Calculated properties

When cesium gadolinium cadmium selenide (CsGdCdSe3) (#63) is calculated with optB86b-vdW, the volume per atom is 31.4 Å³/atom. In the lab, it shows a volume of 31.48 Å³/atom (153 K, diffraction).